Benchmark for C6H22Cl7N4Rh (C2/c)

Volume: calculated: r2SCAN+rVV10 10.52 Å³/atom | lab: 10.76 Å³/atom (123 K, diffraction)